Calculated properties

Q: What does revPBE give for AlB2-type UB₂?
A: The lattice constant a is 3.100 Å and the lattice constant c is 4.029 Å.
Measurements on it find a = 3.13, c = 3.99 Å (AlB2 type).

Task: estimate the rVV10 result for crednerite CuMnO₂.
Answer: lattice constant a 5.656 Å, lattice constant b 2.896 Å, lattice constant c 5.956 Å and cell angle β 103.92 degrees
Experimentally, CuMnO2 (C2/m) has a = 5.592, b = 2.883, c = 5.892 Å (on the paper's own axes).

Task: estimate the HSE06+D3 result for tetragonal CsInCl₃ (space group I4/m, tetragonal).
Answer: lattice constant a 16.860 Å and lattice constant c 10.977 Å

Q: What does vdW-DF2 give for orthorhombic Sr(OH)₂ (space group Pnma, orthorhombic)?
A: The lattice constant a is 10.138 Å, the lattice constant b is 3.999 Å and the lattice constant c is 6.220 Å.

Q: What does SCAN give for tetragonal NaBH₄ (space group P4₂/nmc, tetragonal)?
A: The lattice constant a is 4.264 Å and the lattice constant c is 5.762 Å.
In experiments on it, a = 4.332 Å (low-temperature tetragonal, below 190 K, X-ray diffraction).

Q: What does vdW-DF2 give for AlB2-type MnB₂?
A: The lattice constant a is 3.001 Å and the lattice constant c is 3.090 Å.
Experiment gives it a = 3.007, c = 3.037 Å (AlB2 type).

Q: What does vdW-DF3-opt2 give for BaTiSi3O9 (space group P-6c2)?
A: The lattice constant a is 6.654 Å and the lattice constant c is 9.833 Å.
In the lab, BaTiSi3O9 (P-6c2) shows a = 6.64, c = 9.76 Å (benitoite).

Q: What does optB86b-vdW give for monoclinic Na₂Zn₃(SeO₃)₄ (space group C2/c, monoclinic)?
A: The lattice constant a is 12.119 Å, the lattice constant b is 6.690 Å, the lattice constant c is 14.709 Å and the cell angle β is 90.55 degrees.